{"compound": "D022 VPt3", "system": "-2% axial strain in the [110] direction", "method": "optB88-vdW", "electronic density of states near the Fermi level (within about 0.2 eV) [states/eV per atom]": 0.858, "avg. Fermi velocity v_F [10⁵ m/s]": 3.370, "near-E_F spin polarization [%]": 28.77, "largest local magnetic moment (spin contribution) [μB]": 0.629, "expt.": "unstrained VPt3 (phase not stated): ordered moment 1 μB (for V, 1.7 K, atomically ordered)"}
{"compound": "ScLaO3", "space_group": "C2/c, monoclinic", "method": "HSE06", "calculated smallest valence-to-conduction band gap at the same k-point [eV]": 5.737, "expt.": "ScLaO3 (Pnma): band gap 6.0 eV (onset of optical conductivity)"}
{"compound": "Na2Se", "space_group": "P63/mmc", "method": "MACE-MPA-0 (machine-learned potential)", "volume per atom [Å^3/atom]": 23, "expt.": "Na2Se (Fm-3m): volume 26.31 Å³/atom (diffraction)"}
{"compound": "CaMnFeP2", "space_group": "I-4m2, tetragonal", "system": "+2% equibiaxial strain in (001), other strain components zero", "method": "PBEsol", "calculated E_g [eV]": 0.0}